Computed values

Q: What does HSE06 hybrid DFT give for triclinic CuC6N2H16Br4 (P-1)?
A: The computed energy band gap is 2.17 eV.

Q: What does r2SCAN meta-GGA give for a (20-21)-oriented surface of hexagonal CaNi5 (P6/mmm)?
A: The workfunction is 3.73 eV.

Q: What does r2SCAN meta-GGA give for the (100) surface of V8Cr (I4/mmm)?
A: The workfunction is 3.85 eV.

Task: estimate the r2SCAN meta-GGA result for Ho2NiSi (Amm2).
Answer: theoretical density 8.34 g/cm³, decomposition energy ΔEd (compound minus competing phases) 41 meV atom⁻¹ and D(EF) 0.67 per eV per atom

Task: estimate the r2SCAN meta-GGA result for the (104) surface of ScNi2Si2 (I4/mmm) (no spin).
Answer: surface formation energy 1.76 J/m^2

In experiments on BaCN2 (tetragonal, I4/mcm), the bulk modulus is 69 GPa (powder, 300 K, high-pressure synchrotron X-ray diffraction in diamond anvil cell).
Task: estimate the r2SCAN meta-GGA result for rhombohedral BaCN2.
Answer: bulk elastic modulus 40 GPa

Q: What does r2SCAN meta-GGA give for Mn3Si (I4/mmm)?
A: The shear modulus is 101 GPa and the modulus of elasticity is 247 GPa.

Task: estimate the r²SCAN+U+rVV10 result for Fe11O12 (P-1).
Answer: ΔHf -1.48 eV per atom

Task: estimate the r2SCAN meta-GGA result for a (2 1 1)-oriented surface of orthorhombic MnNb2O6 (Pbcn).
Answer: surface formation energy 1.01 J/m^2

Q: What does r2SCAN meta-GGA give for monoclinic Hf2Ti3Ge4 (P21/c)?
A: The magnetic moment is 0.00 μ_B/atom.

Q: What does Boltzmann equation in r²SCAN give for tetragonal Ti2NbTl (P4/mmm) (temperature: 300)?
A: The mean relative phonon linewidth at room temperature (BTE, r2SCAN) is 0.76 % and the Wigner coherence term as a fraction of the total lattice thermal conductivity at room temperature (r2SCAN, Boltzmann transport) is 0.78 %.

When SrFe12O19 (P63/mmc) is measured, the volume is 10.81 Å³/atom (293 K, diffraction).
Q: What does r²SCAN+U give for strontium hexaferrite (SrFe12O19)?
A: The V/N is 10.9 Å3/atom.

In experiments on MnPd2 (Pnma), the ordered moment is 4 μB (orthorhombic, powder, for Mn, sample with 32 at% Mn, neutron diffraction).
Task: estimate the r2SCAN meta-GGA result for orthorhombic MnPd2 (Pnma).
Answer: maximum atomic magnetic moment μ_max 4.16 Bohr magnetons, saturation magnetisation μ_0M_s 0.00 T, Fermi-level spin polarization magnitude 0.00 % and energy advantage of parallel spin alignment over the best alternative arrangement -87 meV per magnetic atom

Task: estimate the r²SCAN+rVV10 result for the (011) surface of C7H4OClF (P21/c).
Answer: surface formation energy 0.13 J/m^2

Q: What does r2SCAN meta-GGA give for tetragonal MgAl2 (I41/amd)?
A: The magnetic moment is 0.00 μ_B/atom.

Q: What does r2SCAN meta-GGA give for tetragonal ZrCoGe2 (P4/nmm)?
A: The maximum atomic magnetic moment μ_max is 0.94 Bohr magnetons, the saturation magnetisation μ_0M_s is 0.00 T, the Fermi-level spin polarization magnitude is 0.00 % and the energy advantage of parallel spin alignment over the best alternative arrangement is -13 meV per magnetic atom.

Q: What does HSE06 hybrid DFT give for tetragonal SrLa2Sc2O7 (P42/mnm)?
A: The modulus of elasticity (HSE06) is 179 GPa, the modulus of rigidity from HSE06 is 69 GPa and the K0 is 143.1 GPa.

Task: estimate the r2SCAN meta-GGA result for cubic Ca3ZnO (Pm-3m).
Answer: theoretical density 3.02 g/cm³, decomposition energy ΔEd (compound minus competing phases) 55 meV atom⁻¹, cohesive energy (E_coh) 3.45 eV per atom and D(EF) 0.52 per eV per atom

Task: estimate the r2SCAN meta-GGA result for trigonal La2PtGe3 (P-3m1).
Answer: bulk elastic modulus 90 GPa

Q: What does r2SCAN meta-GGA give for orthorhombic Ta3Nb2B6 (Amm2)?
A: The ΔHf is -0.86 eV per atom.

Task: estimate the r²SCAN+U result for monoclinic MnPdO4 (P2/m).
Answer: shear modulus 116 GPa and modulus of elasticity 296 GPa

Experimentally, CoTe (P63/mmc) has a formation enthalpy of -37.6 kJ/mol (NiAs type, 298 K).
Task: estimate the the RPA on formation and cohesion (on r²SCAN's orbitals) result for hexagonal CoTe (P63/mmc) (remark: from ferromagnetic hcp Co).
Answer: RPA formation energy 0.03 eV per atom

Task: estimate the r2SCAN meta-GGA result for V5Ge3B (P63/mcm).
Answer: bulk elastic modulus 137 GPa

Task: estimate the r²SCAN+rVV10 result for tetragonal GaGe2Sb (I-42d).
Answer: ΔHf 0.01 eV per atom